DFT results

orthorhombic ordered NbW0.5Mo0.5 [Cmm2, no. 35], +1.6% [100] uniaxial strain by PET-MAD-S 1.6 (machine-learned potential) -> volume per atom 17 Å³/atom
Cd4HgTe5 [I-4], +2% biaxial strain in the (001) plane by DFT-PBEsol -> theoretical Eg (direct) 0.215 eV [experimental value: unstrained Cd4HgTe5 (alloy, F-43m): band gap = 1.05 eV (300 K, optical transmission)]
wurtzite aluminum nitride by HSE06+D3(BJ)-ATM -> theoretical electronic band gap 5.4 eV [experimental value: band gap = 6.0 eV (wurtzite, 300 K)]
orthorhombic Ge2Si [Imma, no. 74] by GFN1-xTB (tight binding) -> theoretical Eg (direct) 0.169 eV
ScMn6Sn6 [P6/mmm] by DFT-PBE -> magnetization M 1.0 μB/atom
HfSnS2Se2, 2D sheet, uniaxially strained by +0.5% along a shortest lattice vector by DFT-PBE -> lateral strain ε_lat (in-plane) -0.142 %
MnRu3 [P4/mmm] by PET-OMat-S (machine-learned potential) (remark: without LO-TO splitting) -> top zone-centre optical mode 238 cm⁻¹
orthorhombic NaDyCrO4 [Cmme, no. 67] by PBE+U -> unit cell dimension a 5.273 Å, lattice parameter b 5.319 Å, length of lattice vector c 12.25 Å
ordered In0.5Ga0.5Se, 2D sheet by PET-MAD-S 1.6+D3(BJ) (machine-learned potential) -> lowest optical phonon frequency at Γ (imaginary shown as negative) 43.17 cm⁻¹
Mg2GeSiO6 [R3] by DFT-PBE -> theoretical electronic band gap 4.7 eV
trigonal ordered ZnS0.5Se0.5 [P3m1, no. 156] by DFT-r2SCAN -> theoretical Eg (direct) 2.025 eV
FeAl [Pm-3m], +0.8% biaxial strain in the (001) plane by DFT-PBE (remark: without LO-TO splitting) -> top zone-centre optical mode 343 cm⁻¹
Cd3HgS3Se [P3m1], +1.2% shear strain between [1-100] and [11-20] by DFT-PBE -> strain energy per atom 0.190 meV atom⁻¹, τ_shear 0.186 GPa
monoclinic Zr2MoHfSi4 [Pm, no. 6] by DFT-r2SCAN -> volume per atom 16 Å³/atom
nevskite (bismuth monoselenide), -1.6% equibiaxial strain in (0001) by DFT (LDA) -> strain energy per atom 3.919 meV atom⁻¹, avg. in-plane stress (+ = tension) -1.364 GPa
monoclinic Zr3Si3N8 [Pm, no. 6] by DFT-PBEsol (remark: doubtful) -> directional harmonic mean hole mass ⟨1/mh*⟩⁻¹ 1.619 m_0